Q: What does r2SCAN+rVV10+SOC give for SnSe (R-3m)?
A: The volume is 28.6 Å³/atom.
Experimentally, SnSe (Fm-3m) has a volume of 27.27 Å³/atom (diffraction).

Task: estimate the SevenNet-0 (machine-learned potential) result for LuWN<sub>3</sub> (R3c, No. 161).
Answer: lowest optical phonon at the zone centre (negative if imaginary) 81.88 cm⁻¹